Simulation summary

formula  space group  case  theory  remark  result  expt.
CaLaAl2Si2  P-3m1  Na_Ca, substitution level 1/4  DFT (r2SCAN)  -  substitution energy 1.5 eV  -
delafossite YCuO2  R-3m  S_O, substitution level 1/26  MGGAC  -  calculated maximum gap around the Fermi energy 2.776 eV; calculated energy gap between occupied and unoccupied states 2.776 eV  undoped YCuO2 (phase not stated): optical gap = 3.5 eV
Zr6GeSb2  P-62m  (10-10) surface, 6.5 Å film  r²SCAN+SOC  -  D(E) averaged from about 0.2 eV below to about 0.2 eV above EF 0.966 states/eV per atom  -
NiV2O6  Amm2  -  r²SCAN+rVV10  -  mean atomic volume 14 Å³ per atom  NiV2O6 (P-1): volume = 10.88 Å³/atom (diffraction)
(110) V4W5 surface  I4/mmm  film thickness 13.0 Å  vdW-DF  -  D(E) averaged from about 0.2 eV below to about 0.2 eV above EF 0.790 states/eV per atom  -
Sn4SSe7  -  Cl substituting for Se (site 7 of 7) in a sheet, 1 in 21  DFT (PBEsol)  doubtful  work function φ 5.1 eV  -
La3ScZn4  P4/mmm  Ti_Sc, substitution level 1/4  PET-OMAD-S (machine-learned potential)  -  substitution energy 0.4 eV  -
ordered In0.5Ga1.5Al2NP3  Cm  -  DFT (PBEsol)  -  mean atomic volume 19 Å³ per atom  -